First-principles data

HSE06+D3 gives tetragonal CHN in I4mm (at 2 GPa) (remark: without LO-TO splitting) a highest Γ-point phonon frequency of 3197 cm⁻¹.
PBEsol+SOC predicts that LiCoCl3 in Cmc21 (spins ferromagnetic) has a net magnetic moment μ of 0.6 Bohr magnetons per atom.
PBEsol gives monoclinic Ag2RuO2F4 in C2/m (-1% biaxial strain in the (010) plane) (remark: doubtful: it relaxed to a cell whose proportions differ from the given one's by over 8%) a strain energy per atom of 0.485 meV/atom and a mean biaxial stress (tension positive) of -0.159 GPa.
HSE06 gives cubic AlZnAgPd in P-43m (remark: doubtful: it includes the strain energy of another functional's geometry) an energy per atom referenced to the F-43m atomic arrangement of -11.78 meV/atom.
WC predicts that trigonal CuRu2Ti3 in P-3m1 has a DOS near EF (about ±0.2 eV) of 0.606 states/eV per atom.
HSE06 predicts that C49 zirconium disilicide has a volume per atom of 17 Å3/atom. Experiment gives it a volume of 16.79 Å³/atom (diffraction).
PBEsol gives monoclinic Pd3Si4 in C2/m (+1% biaxial strain in the (100) plane) a volume per atom of 16 Å3/atom.
r²SCAN+rVV10 gives PoBiBr in P3m1 (+3% uniaxial strain along [11-20]) a calculated electronic band gap of 0.8 eV.
r2SCAN gives body-centered cubic elemental tin (at 4.5 GPa) a DOS near EF (about ±0.2 eV) of 0.517 states/eV per atom and a mean Fermi speed of 16.37 10⁵ m/s.
r²SCAN+D3(BJ) gives monoclinic Zr4GeSSe9 in Cm a calculated minimum direct band gap of 0.431 eV.
WC predicts that triclinic Nb3TaP8 in P1 (+3.6% biaxial strain in the (001) plane) has a calculated electronic band gap of 0.0 eV.
HSE06+BSE gives triclinic CH6N3O4Re in P-1 (at 2 GPa) a binding energy Eb of the lowest-energy direct exciton of 1.799 eV, a power reflection coefficient at 589 nm of 9.052 % and a n(589 nm) of 1.861.
MN12-SX gives monoclinic Al2SeSCl2 in Pm (+1.2% uniaxial strain along [010]) an average electron effective mass of 0.41 m_0.
r2SCAN gives trigonal Cu2SrGeS4 in P3_221 a photon energy at which the absorption coefficient reaches 10 μm⁻¹ of 2.225 eV, a power reflection coefficient at 589 nm of 28.35 %, a n(589 nm) of 3.242, a n(193 nm) of 2.247 and an extinction coefficient k at 193 nm of 1.332.
LDA gives an isolated sheet of InSiTe3 (+1.5% biaxial strain in its plane) an electron affinity of 4.6 eV.
rVV10 gives orthorhombic CH3SiNO in Pnma (at 2 GPa) a volume per atom of 11 Å3/atom.
HSE06+D3(BJ) predicts that orthorhombic C2H6Br5SeTa in Cmc2_1 has a calculated minimum direct band gap of 2.920 eV and a harmonic mean of the directional hole effective masses of 2.043 m_0.
WC gives monoclinic SrLi2GeS3Se in Cm a harmonic mean of the directional hole effective masses of 0.791 m_0.
r2SCAN gives tetragonal AlGaSc2N4 in I-4 (+1.5% uniaxial strain along [110]) (remark: without LO-TO splitting) a highest Γ-point phonon frequency of 652 cm⁻¹.
PBEsol gives Sr2PtNi3 in R-3m a heat of formation of -0.2 eV per atom.
HSE06+D3(BJ) predicts that Hf2PtS6 in R-3 (at 2 GPa) has a photon energy at which the absorption coefficient reaches 10 μm⁻¹ of 2.329 eV, a power reflection coefficient at 589 nm of 34.27 %, a n(193 nm) of 2.296 and an extinction coefficient k at 193 nm of 1.807.
vdW-DF2 predicts that orthorhombic CuCo3Zr8 in C222 (+0.5% biaxial strain in the (010) plane) has a volume per atom of 20 Å3/atom.
r2SCAN predicts that La4PtSeS2 in Imma (Imma order with 46% unlike pairs) has a DOS near EF (about ±0.4 eV) of 0.657 states/eV per atom and an energy per atom referenced to the P2/m atomic arrangement of 0.677 meV/atom.
HSE06 predicts that monoclinic Zn2CdMgTeSe3 in Pm has a heat of formation of -0.9 eV per atom.